Formula	Symmetry	Case	Functional	Remark	Result	experimental value
Nb3Rh intermetallic	Cmcm, no. 63	-	r2SCAN+SOC	-	DOS near E_F (about ±0.2 eV) 0.654 states/eV per atom	-
Mn2FeAl intermetallic	Fm-3m, no. 225	-	TM	not the ground state	mean atomic volume 12.1 A^3/atom	-
plumbic oxide	Pnma, no. 62	+3% uniaxial strain along [010]	r2SCAN meta-GGA	doubtful: the average over energy may be far from the value at the Fermi level itself, and can even change the other way	DOS near E_F (about ±0.4 eV) 0.525 states/eV per atom	-
ordered Hf0.5Zr0.5O2	P21/c, no. 14	-	revTPSS	doubtful: it includes the strain energy of another functional's geometry	relative total energy (I41/amd phase taken as zero) 10.90 meV/atom	-
UGa3 intermetallic	P4/mmm, no. 123	-	r2SCAN meta-GGA	not the ground state	magnetization M 0.00 μB/atom	-
iron trigallide	P42/mnm, no. 136	+4.5% shear strain between [100] and [001]	HSE06 hybrid DFT	-	calculated smallest direct gap 1.412 eV	-
WMnPd4	P4/mmm	-	SCAN	not the ground state	magnetization M 0.78 μB/atom	-
Cs2LiBiI6	Fm-3m	-	PET-OMAD-S (machine-learned potential)	-	mean atomic volume 41.9 A^3/atom	-
ordered Mg0.75Zn0.25S0.25Te0.75	R3m, no. 160	-	DFT (PBEsol)	-	lowest Γ-point phonon frequency excluding acoustic modes (imaginary reported as negative) 30.27 cm-1; E_onset (α = 10 μm⁻¹) 2.900 eV; reflectivity R(λ = 589 nm) 23.43 %; RI at 589 nm 2.868; k (589 nm) 0.148; RI at 193 nm 1.681	-
TiMo2Si3Ge3	C2, no. 5	+2.4% uniaxial strain along [010], other dimensions held	PET-OMAD-S (machine-learned potential)	-	ΔE vs. the undeformed cell 7.179 meV/atom; applied uniaxial stress (σ > 0 for tension) 6.488 GPa	-
CrMn2Ir3 intermetallic	Amm2, no. 38	on the lattice of CrIr3Ru2	DFT (PBEsol)	doubtful	magnetization M 0.05 μB/atom	-
KBe2F5	C2	-	r2SCANh	-	calculated energy gap 9.11 eV	-
CdCr2GeO6	R3, no. 146	on the lattice of CdCr2SnO6	DFT (PBEsol)	-	elastic stiffness c44 74.78 GPa; maximum local spin moment 2.619 μ_B; Poisson's ratio ν_H in the Hill approximation 0.284; longitudinal sound velocity v_l (polycrystalline) 6.626 km/s; transverse elastic wave velocity in the polycrystal 3.639 km/s; Debye temperature Θ_D from the average sound velocity 544.7 K	-
ZrMnCoSn	F-43m	-	BEEF-vdW	-	mean atomic volume 15.5 A^3/atom	-
ordered Mg0.5Zn0.5Se	P3m1, no. 156	+4.5% uniaxial strain along [0001]	DFT (PBEsol)	-	conduction-band effective mass 0.12 m₀	-
Fe7InCN	P42/mmc	-	HSE06 hybrid DFT	-	calculated energy gap 0.00 eV	-
CuNCO	P21/m, no. 11	-	HSE06+D3	-	minimum first-shell coordination distance d_min of O 1.179 Å; longest O–neighbour distance in the first coordination sphere 1.179 Å	-
Hg2SnSTeSe	Cmcm	-	PET-OMat-S (machine-learned potential)	-	ΔH_f -0.14 eV per atom	-
calcium copper phosphide (CaCuP)	Amm2, no. 38	-	DFT (PBEsol)	doubtful: it relaxed to a cell whose proportions differ from the given one's by over 8%	mean atomic volume 18.1 A^3/atom	-
SnV2S6	C2/m	spins ferromagnetic	r2SCAN+D3(BJ)	-	spin polarization near the Fermi level 72.87 %; maximum local spin moment 1.166 μ_B	-
diiron carbide	I4/mcm, no. 140	at 8 GPa	PBEsol+DMFT	-	calculated energy gap 0.00 eV	-
Ag5Se2Cl	C2/m, no. 12	+2.4% biaxial strain in the (001) plane, other dimensions held	r2SCAN0	-	calculated smallest direct gap 3.111 eV	-
Bi2RuFeO6	P4/mmm	-	PBEsol+SOC	-	magnetization M 0.56 μB/atom	-
lutetium indium nitride (Lu3InN2)	P63/mmc, no. 194	-	r2SCAN meta-GGA	-	ΔH_f -1.55 eV per atom	-
HgSb2SeSCl2	Cm, no. 8	-1% biaxial strain in the (100) plane	GW (G₀W₀@HSE06)	-	calculated energy gap 2.21 eV	-
Hf4Si2CO	P-3m1, no. 164	-	SOGGA	-	mean atomic volume 14.6 A^3/atom	-
barium lutetium selenide (Ba3Lu2Se6)	I4/mmm, no. 139	-	DD-PBE0	-	calculated smallest direct gap 2.133 eV	-
MgAl	C2/m	on the lattice of MgGa	TPSS	-	DOS near E_F (about ±0.2 eV) 0.446 states/eV per atom	-
C6H15N3O7	P21, no. 4	at 2 GPa	rVV10	-	unit-cell edge length a 7.246 Å; unit-cell parameter b 5.359 Å; cell parameter along the c axis 12.57 Å; volumetric mass density 1.646 g/cm³; average nearest-neighbor distance ⟨d_NN⟩ 1.130 Å; minimum first-shell coordination distance d_min of O 1.097 Å	C6H15N3O7 (P21): a = 7.851, b = 5.441, c = 12.806 Å (X-ray diffraction, on the paper's own axes)
CdBiI	P21/m	-	r2SCAN+D3(BJ)	-	conduction-band effective mass 0.19 m₀	-
C10H16N2O2	P-1, no. 2	-	HISS	-	calculated energy gap 4.56 eV	-
Cu5CoPd3Pt intermetallic	Pmm2, no. 25	-	r2SCAN meta-GGA	-	calculated energy gap 0.00 eV	-